When AlPb3 (Pm-3m) is calculated with EAM (force field), the elastic Debye temperature is 131.4 K.
When osmium diselenide (Pa-3) is calculated with GGA-PBEsol (remark: without LO-TO splitting), the highest zone-center phonon frequency is 276 cm-1.
When RbN3 (P4/mmm) is calculated with GGA-PBEsol (remark: without LO-TO splitting), the highest zone-center phonon frequency is 2159 cm-1. As measured, RbN3 (I4/mcm) has a highest zone-centre phonon of 2008 cm⁻¹ (infrared).
When NaCl-type lanthanum monotelluride is calculated with DFT-LDA, the elastic constant C44 is 7.88 GPa, the Drude plasma energy (mean over directions) is 5.070 eV, the resistivity times mean free path, ρλ (mean over directions) is 13.52 10⁻¹⁶ Ω m² and the Poisson's ratio (Hill average) is 0.336.
When MoSi2-type Ti2Pd (I4/mmm) (+1.5% biaxial strain in the (001) plane) is calculated with GGA-PBEsol, the lowest optical phonon at the zone centre (negative if imaginary) is 152.4 cm⁻¹, the resistivity from phonons at 300 K (in the basal plane) is 14.36 μΩ cm, the resistivity from phonons at 300 K (along c) is 19.63 μΩ cm, the electron-phonon coupling constant λ is 0.284 and the electrons' mean free path at 300 K is 7.632 nm.
We ran GGA-PBEsol on NbTiMo2 (Cmmm) and found that its density is 8.723 g/cm³, its mean distance to the nearest neighbour is 2.692 Å, its lattice constant a is 3.183 Å, its lattice constant b is 4.535 Å, its lattice constant c is 8.774 Å and its mean distance from the Ti site to its 8 nearest neighbours is 2.722 Å.
When hcp elemental magnesium (external pressure of 8 GPa) is calculated with RPBE, the density of states within about 0.2 eV of the Fermi level is 0.356 states/eV per atom, the mean Fermi velocity is 9.716 10⁵ m/s, the Drude plasma energy (mean over directions) is 7.455 eV, the Drude plasma energy (in the basal plane) is 7.220 eV, the Drude plasma energy (along c) is 7.906 eV and the resistivity times mean free path, ρλ (mean over directions) is 9.997 10⁻¹⁶ Ω m².
When LiISe3 (P63) is calculated with GGA-PBEsol, the volume is 38.9 Å³/atom.